Calculations on tetragonal zirconium oxysulfide with hybrid DFT (HSE06) yield a formation energy of -2.67 eV/atom.
With r2SCAN+rVV10, we obtain for trigonal In$_{3}$As$_{2}$ (space group P$\bar{3}$m1) a formation energy of 0.06 eV/atom.
Calculations on monoclinic NaScTi$_{2}$Se$_{2}$S$_{4}$ (space group C2/m) with r2SCAN+rVV10 yield a formation energy of -1.62 eV/atom.
With r2SCAN+rVV10, we obtain for orthorhombic MgZn$_{3}$TeS$_{3}$ (space group Pmn2$_{1}$) a formation energy of -0.99 eV/atom.
Calculations on orthorhombic Ta$_{5}$B$_{2}$C$_{4}$ (space group Immm) with DFT (r2SCAN) yield a formation energy of -0.32 eV/atom.
Calculations on tetragonal strontium molybdate with r2SCAN+U yield a formation energy of -2.68 eV/atom. As measured, it has a formation enthalpy of -1549 kJ/mol (298 K, Kubaschewski's thermochemical tables).
Calculations on LiBa2Ag16 (space group R3m) with DFT (r2SCAN) yield a formation energy of -0.13 eV/atom.
Calculations on CaBi2O4 (space group I4/mmm) with r2SCAN+rVV10 yield a formation energy of -1.87 eV/atom.
With hybrid DFT (HSE06), we obtain for monoclinic Sr$_{2}$BiScO$_{6}$ (space group P2$_{1}$/c) a formation energy of -2.48 eV/atom.
With DFT (r2SCAN), we obtain for rhombohedral AgTi$_{8}$P$_{4}$S$_{8}$ (space group R$\bar{3}$m) a formation energy of -1.32 eV/atom.
Calculations on monoclinic Al$_{12}$O$_{17}$ (space group Cm) with DFT (r2SCAN) yield a formation energy of -3.12 eV/atom.
With DFT (r2SCAN), we obtain for triclinic LaYB$_{2}$O$_{6}$ (space group P$\bar{1}$) a formation energy of -3.33 eV/atom.